| Crystal | Symmetry | Method | G-modulus [GPa] | Young's modulus (Y) [GPa] | experimental value |
|---|---|---|---|---|---|
| Mg$_3$Au$_2$Zn | P$\bar{3}$m1, trigonal | DFT (r2SCAN) | 29 | 77 | - |
| europium titanate | Pm$\bar{3}$m, cubic | r2SCAN+rVV10 | 117 | 294 | Young's modulus = 280 GPa (from the resonant ultrasound elastic moduli of Li et al.) |
| Zn$_2$Ge$_2$SbAs$_3$ | C2, monoclinic | r2SCAN+rVV10 | 40 | 101 | - |
| orthorhombic CaZrO3 | Pnma | r2SCAN+rVV10 | 94 | 238 | Young's modulus = 180 GPa (ceramic) |
| Y$_2$InAl$_2$ | Cmmm, orthorhombic | r2SCAN+rVV10 | 47 | 117 | - |
| hausmannite (manganese(II,III) oxide) | - | r2SCAN+U+rVV10 | 49 | 131 | - |
| cadmium germanium nitride | Pmc2$_1$, orthorhombic | DFT (r2SCAN) | 70 | 184 | - |
| Sr$_6$ZrO$_8$ | Fm$\bar{3}$m, cubic | DFT (r2SCAN) | 59 | 145 | - |
| PrO(NO$_3$) | Aem2, orthorhombic | r2SCAN+D4 | 29 | 72 | - |
| aluminum selenide | P$\bar{3}$m1, trigonal | r2SCAN+rVV10 | 22 | 56 | - |
| V$_6$FeSi | Pm$\bar{3}$, cubic | DFT (r2SCAN) | 102 | 260 | - |
| C54 TiSi2 | Fddd | DFT (PBEsol) | 120 | 286 | shear modulus = 115 GPa, Young's modulus = 265 GPa |